Calculated properties

Crystal & Symmetry & System & Functional & Remark & Result & observed \\
\hline
CsYCdBr$_{6}$ & P312, no. 149 & - & PET-OMAD-S (machine-learned potential) & - & isotropic shear modulus μ (Hill approximation) 4.64 GPa; E$_{VRH}$ 12.49 GPa; c$_{11}$ 22.62 GPa; c$_{12}$ 10.54 GPa; c$_{13}$ 10.50 GPa; c$_{33}$ 15.88 GPa & - \\
Sc$_{6}$RuIr$_{4}$ & Immm, no. 71 & - & r2SCAN meta-GGA & - & DOS within ~0.4 eV of E$_{F}$ 0.432 states/eV per atom; isotropic shear modulus μ (Hill approximation) 62.79 GPa; E$_{VRH}$ 164.5 GPa; enthalpy of mixing ΔH$_{mix}$ from the Immm end members Sc$_{6}$Ir$_{5}$ and Sc$_{6}$Ru$_{5}$ -9.864 meV atom⁻¹; ν$_{VRH}$ 0.310; polycrystalline P-wave velocity 4.855 km/s & - \\
Ba2Sn3O8 & C2/m & - & HSE12 & - & theoretical bandgap energy 4.38 eV & - \\
ScNiAl4 & P21/m & (110) surface, 3.8 Å film & GGA-PBEsol & - & surface energy 1.74 J m-2 & - \\
Sc$_{3}$SiSe$_{2}$ & Immm, no. 71 & sulfur atom occupying a selenium lattice site ($\mathrm{S_{Se}}$), 25% S substitution & GGA-PBEsol & - & DOS within ~0.4 eV of E$_{F}$ 0.342 states/eV per atom & - \\
ScAl2N3 & P-6m2 & - & HSE06 hybrid DFT & - & theoretical max. energy gap near E$_{F}$ 3.690 eV; theoretical highest occupied to lowest unoccupied eigenvalue gap 3.690 eV & - \\
Rh$_{5}$PdSe$_{8}$ & I$\bar{4}$m2, no. 119 & - & r2SCAN meta-GGA & - & lattice constant a 7.323 angstrom; cell parameter along the c axis 10.36 angstrom & - \\
sillimanite (Al$_{2}$SiO$_{5}$) & Pnma, no. 62 & zinc atom occupying a silicon lattice site ($\mathrm{Zn_{Si}}$), 1 of 4 replaced & GGA-PBEsol & - & total magnetic moment per cell 2 μ_B; maximum atom-resolved spin moment 0.583 μ_B & - \\
BaMgGe & P213 & - & r²SCAN+D3(BJ)-ATM & doubtful & electron effective mass 0.63 m_e & - \\
RuPtO$_{4}$ & P2$_{1}$/c, no. 14 & neutral oxygen vacancy defect ($\mathrm{v_{O}}$) (next to 2 Pt and 1 Ru), supercell size: 24 atoms, reference: pure elements & OFR2 & doubtful: it includes the strain energy of another functional's geometry & defect formation enthalpy ΔH$_{f}$ 2.52 eV & - \\
MgLa$_{3}$Y$_{2}$ & P4/mmm, no. 123 & (110) face, thickness t = 10.3 Å & BLYP & - & E$_{vac}$ − E$_{F}$ 1.78 eV & - \\
Ba2TiSnO6 & Fm-3m & - & GGA-PBEsol & - & V/N 13.3 A^3/atom & - \\
Hg$_{5}$S$_{3}$Se$_{2}$ & C2, no. 5 & (100) face, thickness t = 9.5 Å & HISS+SOC & - & VBM depth below vacuum 6.62 eV & - \\
In3Ga4Sb7 & P1 & neutral Ga vacancy (site 1 of 4), 28-atom cell & HSE06 hybrid DFT & - & theoretical max. energy gap near E$_{F}$ 0.261 eV; theoretical highest occupied to lowest unoccupied eigenvalue gap 0.000 eV & - \\
thortveitite-type In2Ge2O7 & C2/m & - & GW (G0W0 from r²SCAN) & - & theoretical max. energy gap near E$_{F}$ 3.999 eV; theoretical highest occupied to lowest unoccupied eigenvalue gap 3.999 eV & band gap 4.43 eV \\
Zr$_{6}$GaAl & P$\bar{6}$m2, no. 187 & neutral zirconium vacancy defect ($\mathrm{v_{Zr}}$) (site 2 of 2), 24-atom simulation cell & rev-vdW-DF2 & - & DOS within ~0.4 eV of E$_{F}$ 0.965 states/eV per atom & - \\
CdZn$_{2}$S$_{2}$Te & Imm2, no. 44 & bromine atom occupying a tellurium lattice site ($\mathrm{Br_{Te}}$), 1 of 5 replaced & MS-B86bl & doubtful: it includes the strain energy of another functional's geometry & substitution energy E$_{sub}$ 0.50 eV & - \\
Mg$_{6}$ZnAl & C2/m, no. 12 & gallium atom occupying a zinc lattice site ($\mathrm{Ga_{Zn}}$), 1 of 4 replaced & SCAN & - & DOS within ~0.4 eV of E$_{F}$ 0.363 states/eV per atom & - \\
VZnPt$_{7}$ & Imm2, no. 44 & - & r2SCAN meta-GGA & - & mean interatomic distance between platinum and its 12 nearest neighbouring atoms 2.763 angstrom & - \\
Pb$_{4}$Se$_{3}$Te & I4/mmm, no. 139 & neutral tellurium self-interstitial ($\mathrm{Te_{i}}$), 32-atom simulation cell & GGA-PBEsol & - & theoretical highest occupied to lowest unoccupied eigenvalue gap 0.000 eV & - \\
In7P4As3 & Cm & neutral In vacancy (site 1 of 7), 42-atom cell, from the pure elements & HSE06 hybrid DFT & doubtful: it includes the strain energy of another functional's geometry & defect formation enthalpy ΔH$_{f}$ 5.16 eV & - \\
HfS$_{3}$ & - & 2D sheet & r2SCAN meta-GGA & - & maximum phonon frequency at Γ (simulation cell) 537.3 cm⁻¹ & - \\
PbSn4S5 & I4 & (100) surface, 18.3 Å film & MACE-MPA-0 (machine-learned potential) & - & surface energy 0.01 J m-2 & - \\
Pt3In2 & P63/mmc & Pb substituting for In (site 2 of 3), 1 in 16 & r2SCAN meta-GGA & - & DOS within ~0.4 eV of E$_{F}$ 0.216 states/eV per atom & - \\
SrMg5 & P4/mmm & Zr substituting for Sr, 1 in 9 & MGGAC & doubtful & DOS within ~0.4 eV of E$_{F}$ 0.390 states/eV per atom & - \\
Ag$_{3}$Al$_{4}$ & R3, no. 146 & neutral antisite silver on the aluminum sublattice ($\mathrm{Ag_{Al}}$) (site 1 of 2), aluminum-rich, 28 atoms/cell & r2SCAN meta-GGA & - & defect formation enthalpy ΔH$_{f}$ -0.19 eV & - \\
Sc$_{2}$S$_{3}$ & Fddd, no. 70 & - & HSE06 hybrid DFT & - & theoretical minimum direct energy gap 2.038 eV & band gap 2.53 eV (powder, diffuse reflection spectroscopy) \\
La$_{2}$Pt$_{2}$GaGe$_{5}$ & Amm2, no. 38 & - & SevenNet-l3i5 (machine-learned potential) & - & formation energy from the elements -0.79 eV atom⁻¹ & - \\
TiIrGe & Pnma, no. 62 & (010) face, thickness t = 3.9 Å & r2SCAN meta-GGA & - & theoretical bandgap energy 0.00 eV & bulk TiIrGe (Pnma): band gap 0 eV (a metal, no gap) \\
Ba$_{2}$TbSbO$_{6}$ & Fm$\bar{3}$m, no. 225 & (110) face, thickness t = 8.9 Å & GGA-PBEsol & doubtful: the run may have ended in a false, metastable or unconverged electronic or spin state & electron affinity χ 3.73 eV & - \\
ZrTiGeSi$_{3}$ & C222$_{1}$, no. 20 & neutral antisite zirconium on the germanium sublattice ($\mathrm{Zr_{Ge}}$), 36-atom simulation cell & BLYP & - & DOS within ~0.4 eV of E$_{F}$ 0.437 states/eV per atom & - \\
Hf2Zr3N4 & P-3m1 & (10-11) surface, 5.4 Å film & MACE-MPA-0 (machine-learned potential) & - & surface energy 2.09 J m-2 & - \\